DFT results

## Zr-Ag-In compound Zr₂AgIn in No. 123, (110) face, 6.6 Å thin film
HISS results
work function: 3.96 eV

## Pd-Ag compound Pd₅Ag₂ in No. 15, (100) face, 12.3 Å thin film
r2SCAN+rVV10 results
work function: 4.91 eV

## Hf-Ti-Nb-Sn compound HfTiNbSn, slab cut parallel to the (110) plane, about 12 Å thick, with lead in place of the outermost tin
DFT-PBEsol results
work function: 4.41 eV

## Pt-Ag compound Pt₅Ag₆ in No. 12, (001) face, 13.3 Å thin film
DFT-r2SCAN results
remark: doubtful
work function: 4.71 eV

## YPd2Ga, (100) film, about 7 Å thick
DFT-HSE06 results
work function: 4.27 eV

## iron germanide Fe₂Ge in No. 189, (10-10) face, 17.1 Å thin film
DFT-r2SCAN results
work function: 4.62 eV

## Hf5RuRh4, (110) film, about 9 Å thick, with Ni for the outermost Rh
DFT-PBEsol results
work function: 3.90 eV

## niobium rhodium sulfide Nb₂RhS₆ in No. 12, 2D sheet, 2L
rVV10 results
work function: 6.08 eV

## YMn2Si in R3m, (11-20) surface, 7.7 Å film
DFT-r2SCAN results
remark: doubtful
work function: 3.99 eV

## titanium palladium phosphide TiPdP, slab cut parallel to the (001) plane, thickness t ≈ 11 Å (ordered-cell indices), Zr substitution at the outermost Ti sites
WC results
work function: 3.20 eV

## Fe-Rh-Co compound FeRh₂Co in No. 119, (100) face, 3.6 Å thin film
DFT-r2SCAN results
work function: 4.56 eV

## Co-Pt-Ni compound CoPt₃Ni₂ in No. 12, (100) face, 12.9 Å thin film
DFT-PBEsol results
work function: 5.35 eV

## Pd-Au-Cu compound Pd₄AuCu, slab cut parallel to the (110) plane, about 12 Å thick, with cadmium in place of the outermost gold
AM05 results
remark: doubtful
work function: 4.81 eV

## W-Mo-Ni compound W₃Mo₂Ni in No. 38, (010) face, 9.7 Å thin film
DFT-HSE06 results
work function: 4.13 eV

## Mo-Pd compound MoPd₅, slab cut parallel to the (10-10) plane, ~8 Å slab cut parallel to the {11-20} planes of the hexagonal parent structure
DFT-HSE06 results
work function: 4.72 eV

## Mg-La-Y compound MgLa₂Y in No. 99, (110) face, 7.8 Å thin film
DFT-PBEsol results
work function: 3.16 eV

## germanium dioxide, slab cut parallel to the (001) plane, about 10 Å thick, with selenium in place of the outermost oxygen
HISS results
remark: doubtful: this k-mesh is coarse for a metal
work function: 5.07 eV

## silver copper sulfide AgCuS₆ in No. 12, 2D sheet, 2L
r2SCAN+D4 results
work function: 5.15 eV

## Sr-Mg-Pt compound SrMg₂Pt in No. 160, (11-20) face, 6.9 Å thin film
optB88-vdW results
work function: 2.96 eV

## ScSeS in No. 4, (100) face, 11.0 Å thin film
DFT-r2SCAN results
remark: doubtful: the cell's symmetry or starting geometry may have kept it from a lower structure
work function: 4.44 eV

## O'3-sodium nickel oxide, (100) face, 7.5 Å thin film
DFT (LDA) results
work function: 5.55 eV

## Fe-Pt-Pd compound Fe₂PtPd in No. 123, (110) face, 3.8 Å thin film
HISS results
remark: doubtful: the run may have ended in a false, metastable or unconverged electronic or spin state
work function: 4.78 eV

## calcium copper platinum germanide CaCuPtGe₂ in No. 119, (100) face, 6.3 Å thin film
DFT-PBEsol results
work function: 4.01 eV

## Ti₃PN in No. 63, (110) face, 9.1 Å thin film
DFT-PBEsol results
work function: 3.72 eV

## PtSbSe in No. 31, (010) face, 20.7 Å thin film
DFT-HSE06 results
work function: 4.35 eV

## V-Cr-Zn compound V₅Cr₄Zn in No. 123, (101) face, 8.6 Å thin film
DFT (LDA) results
work function: 3.86 eV

## La-Cr-Al compound La₂CrAl₃ in No. 194, (10-10) face, 9.9 Å thin film
r2SCAN+rVV10 results
work function: 2.86 eV

## orthorhombic LuFeO3 in Pnma, (100) surface, 8.3 Å film
DFT-PBEsol results
remark: doubtful
work function: 4.48 eV
measured: LuFeO3 (hexagonal, P63cm): work function 4.6 eV (film, (001) face, UPS)

## Mg-La-In compound Mg₂La₃In in No. 123, (101) face, 14.8 Å thin film
DFT-r2SCAN results
work function: 2.88 eV

## TaMoSe₃Te, Ga_{Mo} defect (next to 3 Se and 3 Te) in a sheet, substituted fraction x = 1/6
DFT-PBEsol results
work function: 5.06 eV

## vanadium in No. 229, (10-10) face, 11.1 Å thin film
DFT-HSE06 results
work function: 3.95 eV
measured: V (Im-3m): work function 4.11 eV (mean of literature values)

## Ca-Mg-Y compound CaMgY₂ in No. 123, (110) face, 7.9 Å thin film
WC results
work function: 2.24 eV